Computed values

Formula; Space group; System; Theory; Remark; Calculated smallest direct gap [eV]; expt.
Al2ScInN4; P3m1; P = 6 GPa; HSE06; -; 2.782; -
YF3; Fm-3m; cell parameters taken from BiF3; LDA; -; 5.850; -
Sr2Br3I; P-6m2; -; HSE06@PBE; -; 4.184; -
MoWO6; P4mm; under biaxial strain of -1.5% in the (001) plane, other dimensions fixed; PBEsol0; -; 1.892; -
CaWO4; I41/a; -; LDA; -; 3.907; -
CsCl-type CsI; -; under biaxial strain of -3.6% in the (110) plane, other dimensions fixed; HSE06@PBE; -; 4.832; CsI (Pm-3m): band gap 6.14 eV (at 9 K, by three-photon spectroscopy, on a single crystal)
Zr2HfGeO8; Pmm2; -; HSEsol; -; 2.203; -
P; -; 2D form; PBEsol; -; 2.098; -
In2SeS; R3m; -; GW (G₀W₀@PBE); -; 1.196; -
Sb4S4BrI3; Pm; -; HSE06@PBE; doubtful: the step to a band edge, which was taken from another method's bands, may not hold here; 2.235; -
Al2AsBi; P3m1; cell parameters taken from Al2AsSb; PBE0; -; 1.026; -
ZrSi7C8; Pm; -; HSE06@PBE; -; 2.783; -
GaInCu2O4; P-3m1; (0001) biaxial strain, ε = -2.4%; HSE06; -; 2.841; -
anatase-type ZrO2; -; -; GW (G₀W₀@PBEsol); -; 5.984; ZrO2 (monoclinic, P21/c): smallest direct gap 5.3 eV (electron energy loss spectroscopy)
cubic perovskite AgMgF3; Pm-3m; -; HSE06; -; 4.804; -
SnPb2S3; P-3m1; P = 2 GPa; B3LYP; -; 1.077; -